First-principles data

InGaN₂ (space group No. 122); r2SCAN0; computed band gap: 2.38 eV; vs observed: In0.5Ga0.5N (alloy, wurtzite, P63mc): band gap = 1.75 eV (film, 295 K, optical absorption)
WO₃ (space group No. 129), +4.5% [001]/[110] shear strain; QSGW; computed band gap: 2.36 eV; vs observed: WO3 (P21/c): band gap = 2.7 eV (n-type)
KRb2TlCl6 (space group R-3); DFT-r2SCAN; computed band gap: 2.94 eV
Sn₃SeS₅ (space group No. 156), ε_biax = +0.75% in the (0001) plane; DFT (LDA); computed band gap: 0.77 eV
alpha-Zn2V2O7 (space group C2/c); DFT-HSE06; computed band gap: 4.04 eV
MgLu₂GeO₆ (space group No. 148); ωB97X; computed band gap: 11.41 eV
zincblende BP (space group No. 216), -2% strain applied along the [110] axis; BLYP; computed band gap: 1.36 eV; vs observed: unstrained BP (zinc blende, F-43m): band gap = 2.0 eV
SrHOCl (space group No. 186); DD-r2SCANH; computed band gap: 8.65 eV
epsilon-InSe, +0.5% strain applied along the [11-20] axis; HSE06+D3; computed band gap: 1.18 eV; vs observed: unstrained InSe (P-6m2): band gap = 1.31 eV (4 K, near-band-edge photoluminescence peak)
HfNb (space group No. 11); DFT-HSE06; computed band gap: 0.00 eV; vs observed: HfNb (phase not stated): band gap = 0 eV (a metal, no gap)
LiNaAl₂S₄ (space group No. 82); DFT-HSE06; computed band gap: 4.88 eV
Hf₆CNO (space group No. 149), -1.5% strain applied along the [1-100] axis; DFT-PBEsol; computed band gap: 0.00 eV
Sc₄TiO₈ (space group No. 12), ε_biax = +1.5% in the (010) plane; DD-r2SCANH; computed band gap: 5.23 eV
YWN₃ (space group No. 161), -3% strain applied along the [11-20] axis; DD-PBE0+SOC; computed band gap: 1.85 eV
ScHfPtZn (space group No. 99); DFT-HSE06; computed band gap: 0.00 eV
SrLaNaSSe₂ (space group No. 63), at the lattice parameters of SrLaAgSSe₂; HISS+SOC; computed band gap: 2.63 eV